Computed values

Cs$_3$Ce$_2$BiSe$_6$ in No. 12
functional: r2SCAN+rVV10
m(Ce): 1.02 μ_B

Bi$_2$ZnMnO$_6$ in No. 99
functional: r2SCAN+U
ΔE$_f$: -1.51 eV/atom

AgZn in I41/amd
functional: r²SCAN
mean atomic volume: 15.6 Å³ per atom
observed: AgZn (Pm-3m): volume 15.72 Å³/atom (diffraction)

Th$_2$Rh$_5$Ge$_2$ in No. 123
functional: r²SCAN
mean net atomic charge of Th from Bader analysis: 1.84 e
mean net atomic charge of Rh from Bader analysis: -0.71 e
mean net atomic charge of Ge from Bader analysis: -0.06 e

Sc$_3$CoGa$_3$Si$_2$ in No. 189
functional: r²SCAN
reflection dip wavelength λ$_{dip}$: 540 nm
minimum reflectance of the dip: 48 %

Rb$_2$Hg$_2$Te$_2$Se in No. 12
functional: r2SCAN+rVV10
electron band mass: 0.29 m_e

La$_3$N$_2$Br in No. 194
functional: r²SCAN
average atomic basin volume of lanthanum from Bader analysis: 22.4 Å^3
average atomic basin volume of nitrogen from Bader analysis: 16.2 Å^3
average atomic basin volume of bromine from Bader analysis: 31.6 Å^3

C16 Zr$_2$Ni in No. 140
functional: r²SCAN
shortest Ni–Ni distance: 2.62 angstrom
d$_{NN}$(Zr–Ni): 2.75 angstrom

Fr$_2$AgGa$_3$F$_{12}$ in No. 166
functional: r2SCAN shifted to the HSE06 gap
long-wavelength refractive index: 1.51
electronic contribution to the dielectric constant: 2.28
n(589 nm): 1.52
birefringence in the long-wavelength limit: 0.009
refractive-index anisotropy at 589 nm: 0.009
constringence: 83

NiRhBi$_2$ in No. 164
functional: r²SCAN
mean net atomic charge of Ni from Bader analysis: -0.12 e
mean net atomic charge of Rh from Bader analysis: -0.53 e
mean net atomic charge of Bi from Bader analysis: 0.33 e

CsLuZnTe$_2$Se in No. 63
functional: r2SCAN+rVV10
magnitude of C$_Q$(Lu): 607 MHz
highest nuclear quadrupole resonance frequency of lutetium: 127 MHz
main component V$_{zz}$ of the EFG tensor at Zn: -2.67 ×10²¹ V/m²
Zn quadrupolar asymmetry parameter η$_Q$: 0.06
magnitude of C$_Q$(Zn): 7.88 MHz
highest nuclear quadrupole resonance frequency of zinc: 2.36 MHz

K$_3$YAs$_2$O$_6$ in No. 164
functional: r²SCAN
main component V$_{zz}$ of the EFG tensor at O: 9.25 ×10²¹ V/m²
O quadrupolar asymmetry parameter η$_Q$: 0.10
magnitude of C$_Q$(O): 5.73 MHz
highest nuclear quadrupole resonance frequency of oxygen: 1.71 MHz

MnNiCu$_2$ in No. 119
functional: r²SCAN
J$_s$: 1.08 T
P(E$_F$): -13 %

C15H11Cl2NO4 in P-1
functional: r2SCAN+rVV10
splitting of the top two valence bands: 0.15 eV

CaMg$_{14}$Sb in No. 38
functional: r²SCAN
ΔE$_f$: -0.06 eV/atom

Sr2RhAu3Sn4 in P-4m2
functional: r²SCAN
density: 9.13 g/cm³